Calculated properties

compound & space group & case & method & remark & valence band maximum below the vacuum level [eV] & observed \\
\hline
AlHfN2F (11-20) surface & P-6m2 & 10.0 Å slab & PBE0@PBE & - & 5.40 & - \\
WMoSe3Te & Pmc21 & sheet, 1 layer & optB88-vdW & doubtful & 5.41 & - \\
MgCdS2 (11-20) surface & P3m1 & 8.1 Å slab & HSE06@PBE & - & 7.01 & - \\
3R-WS2 & - & 2D sheet, 2-layer & GGA-PBEsol & doubtful & 5.09 & WS2 (R3m): ionisation energy = 5.74 eV (film, 1 layer) \\
GeSb2S2Te2 & R3m & 2D sheet, 1L nanosheet & r2SCAN+rVV10 & doubtful & 4.44 & - \\
rock-salt CaSe (110) surface & - & 6.3 Å slab & GGA-PBEsol & - & 3.99 & - \\
tetragonal SrTiO3 (100) surface & - & 8.2 Å slab & HSE & - & 7.17 & SrTiO3 (cubic perovskite, Pm-3m): ionisation energy = 7.5 eV ((001) face, photoelectron spectroscopy) \\
zinc-blende MgSe & F-43m & (110) surface, 10.5 Å film & PBEsol+D3 & - & 6.28 & - \\
In4GaAs5 & Imm2 & (010) surface, 10.8 Å film & RPBE & - & 4.79 & - \\
monoclinic HfO2 & P21/c & (001) surface, 10.5 Å film & GGA-PBEsol & - & 7.22 & - \\
beta-Si3N4 (0001) surface & P63/m & 7.3 Å slab & GGA-PBE & - & 5.78 & - \\
Rb2CaH4 (001) surface & I4/mmm & 7.3 Å slab & LDA & - & 4.23 & - \\
LiAgCl2 (11-20) surface & R3m & 8.0 Å slab & vdW-DF-cx & - & 6.77 & - \\
BeZnO2 & I-42d & (110) surface, 7.5 Å film & LDA & - & 6.66 & - \\
SnSSe & P3m1 & sheet, 3 layers & PBE+D3 & doubtful & 6.01 & - \\
α-SnO & P4/nmm & 2D sheet, 1L nanosheet & r2SCAN+rVV10 & - & 5.76 & SnO (P4/nmm): ionisation energy = 4.65 eV (film, p-type, measured in air, photoelectron spectroscopy in air) \\
SnSiO4 (110) surface & C2221 & 15.8 Å slab & HSE06@PBE & - & 9.63 & - \\
Zn2SeTe (11-20) surface & P3m1 & 8.3 Å slab & HSE06@PBE & - & 6.02 & - \\
GaBSb2 (11-20) surface & R3m & 4.0 Å slab & GGA-PBEsol & - & 4.92 & - \\
Al3BN4 & - & sheet & PBE+D3(BJ) & - & 5.35 & - \\
InGaN2 (100) surface & Pmn21 & 6.7 Å slab & HSE06@PBE & - & 6.28 & - \\
beta-GaAlO3 (001) surface & - & 5.6 Å slab & HSE06@PBE & - & 8.41 & - \\
Hg2SeTe & P3m1 & (11-20) surface, 9.1 Å film & GGA-PBE & - & 5.30 & - \\
YTeF (100) surface & P4/nmm & 10.1 Å slab & PBE0@PBE & - & 5.11 & - \\
BaTlSiH (11-20) surface & P3m1 & 4.5 Å slab & LDA & - & 3.75 & - \\
Ga2SeS & P-3m1 & 2D sheet, 2-layer & PBE+D3(BJ) & - & 5.80 & - \\
ZnCd2Se2Te (11-20) surface & P3m1 & 6.6 Å slab & GGA-PBE & - & 5.52 & - \\
CdHg2Zn3Se6 & Cm & (010) surface, 19.0 Å film & GGA-PBE & - & 5.48 & - \\
ZrSSe & C2/m & sheet, 2 layers & HSE06@PBE & - & 6.31 & - \\
CdZnSSe (11-20) surface & R3m & 8.1 Å slab & PBEsol+D3(BJ) & - & 5.88 & - \\
MnSeO3 (100) surface & Pnma & 9.0 Å slab & r²SCAN & not the ground state & 5.81 & - \\
zinc-blende GaAs (110) surface & F-43m & 16.1 Å slab & r²SCAN & - & 5.18 & ionisation energy = 5.5 eV (zinc blende, single crystal, (110) face, cleaved in UHV) \\